First-principles data

Within DFT-PBE, the (110) surface of BN in F-43m (6.4 Å film) is found to have a computed minimum direct band gap of 2.598 eV. Experimentally, BN (hexagonal (layered), P63/mmc) has a smallest direct gap of 6.42 eV (film, 300 K, photocurrent excitation spectroscopy).

rhombohedral ordered Sn₀.₅Ge₀.₅ in R3̄m was studied in PW91, where its computed band gap E_g equals 0.0 eV.

Fe5Co2Ni3 in P4/mmm was studied in PET-OMat-S (machine-learned potential), where its formation energy from the elements equals 0.0 eV atom⁻¹.

Within DFT-PBEsol, a (101̄0)-oriented surface of rhombohedral Ir1 Mo1 in R3̄m (6.3 Å film) is found to have a surface energy per unit area of 3.1 J m-2.

Within DFT (LDA), a (010)-oriented surface of orthorhombic Nb1 W2 in Fmmm (4.5 Å film) is found to have a mean density of states in a window of roughly ±0.2 eV centred on E_F of 1.079 states/eV per atom.

Within Stillinger-Weber (force field), a sheet of ordered Mo₀.₅W₀.₅S₂ (remark: doubtful: the cell and its end members may not have kept one structure) is found to have a mixing energy relative to isostructural MoS₂ and WS₂ sheets of 0.066 meV atom⁻¹.

A (110)-oriented surface of L1₀-ordered AuAg (10.3 Å film) was studied in LDA (VWN), where its mean density of states in a window of roughly ±0.2 eV centred on E_F equals 0.301 states/eV per atom.

Ba2HfPbO6 in P4/mmm was studied in MACE-MPA-0 (machine-learned potential), where its formation energy from the elements equals -2.7 eV atom⁻¹.